Calculated properties

| Crystal | Space group | System | Theory | Result | experiment |
|---|---|---|---|---|---|
| InTe | #194 | - | PBE0 | theoretical Eg^dir 1.530 eV | InTe (P63/mmc): band gap = 1.8 eV (film, 2 layers, scanning tunnelling spectroscopy) |
| WVSe2Te2 | #187 | on the lattice of TaWSe2Te2 | rev-vdW-DF2 | average DOS within approximately ±0.2 eV of the Fermi level 0.492 states/eV per atom; DOS spin polarization near EF -38.99 %; largest single-site spin moment (m_max) 0.877 μ_B | - |
| chalcopyrite MgSiN2 | #122 | - | PBE+D3(BJ) | theoretical Eg^dir 3.759 eV | MgSiN2 (Pna21): smallest direct gap = 6.35 eV (film, optical transmittance) |
| Zn2Hg2S3Se | #156 | +2.4% biaxial strain in the (11-20) plane | DFT-PBE | lattice strain perpendicular to the (11-20) planes -2.235 % | - |